| formula | space group | functional | bulk modulus B_0 [GPa] | measured |
|---|---|---|---|---|
| BaTiV2O8 | #164 | PBEsol | 76 | - |
| CaGeTe2 | #166 | PBEsol | 47 | - |
| wurtzite gallium antimonide | #186 | PBEsol | 51 | GaSb (F-43m): bulk modulus = 57 GPa |
| RuNiSi2 | #99 | PBEsol | 215 | - |
| Ti2CO | #141 | HSE06 | 244 | - |
| TiMo2Ni9 | #69 | PET-OMat-S (machine-learned potential) | 211 | - |
| HgAu5Cu2 | #139 | MACE-MPA-0 (machine-learned potential) | 119 | - |
| Ta5Pd | #123 | PBEsol | 214 | - |
| Li2TaNbO6 | #38 | PET-OMat-S (machine-learned potential) | 70 | - |
| NbP2 | C2/m | r2SCAN | 161 | - |
| Hf2TiAlC4 | #47 | PBEsol | 227 | - |
| Hf2VNbN4 | #156 | MACE-MPA-0 (machine-learned potential) | 258 | - |